First-principles data

| formula | space group | theory | bulk modulus [GPa] | observed |
|---|---|---|---|---|
| Sc₁₁Te₁₆ | #10 | r2SCAN+rVV10 | 45 | - |
| tin(II) selenide | #160 | r2SCAN+rVV10 | 40 | SnSe (alpha-SnSe, GeS type, orthorhombic Pnma): bulk modulus = 31.1 GPa (synchrotron powder XRD in DAC) |
| Zn₂Mn₃O₈ | #166 | r2SCAN+U | 155 | - |
| tricalcium diphosphide | #167 | r2SCAN meta-GGA | 45 | - |
| Hf₂Zr₂NbC₄N | #166 | r2SCAN meta-GGA | 259 | - |
| MgCdO₂ | #33 | r2SCAN meta-GGA | 116 | - |
| Y₁₂Bi₃RhSe₈ | #12 | r2SCAN meta-GGA | 66 | - |
| HfGeTe | #129 | r2SCAN meta-GGA | 95 | - |
| Mg₁₅O₁₄ | #123 | r2SCAN meta-GGA | 107 | - |
| SrZn₃S₄ | #121 | r2SCAN+rVV10 | 54 | - |
| Y₈MgCd₃Se₁₆ | #115 | r2SCAN+rVV10 | 59 | - |
| Sr₃Ga₂O₆ | #139 | r2SCAN+rVV10 | 130 | - |
| Ni₂Pt | #139 | r2SCAN meta-GGA | 228 | - |
| LiCu₃ZnSi₂S₇ | #9 | r2SCAN meta-GGA | 73 | - |
| MgTaN₂ | #141 | r2SCAN meta-GGA | 263 | - |
| Ba₃Sc₂O₅Cl₂ | #139 | r2SCAN meta-GGA | 73 | - |
| Ni₆V₂O₉ | #148 | r2SCAN+U | 189 | - |
| BaOs₂P₂ | #139 | r2SCAN meta-GGA | 105 | - |
| Mo₃Ir₃Pt | #176 | r2SCAN+rVV10 | 334 | - |
| Ir₄Si₃As₂Te₃ | #2 | r2SCAN+rVV10 | 156 | - |
| Ti₄Al₂Bi | #69 | r2SCAN meta-GGA | 74 | - |
| GdAg₁₅Al₇[BO₃(OH)](BO₄)₇ | #1 | r2SCAN meta-GGA | 136 | - |
| CrTi₂N₃ | #139 | r2SCAN meta-GGA | 278 | - |
| Ni5Pt3O12 | R-3 | r2SCAN meta-GGA | 212 | - |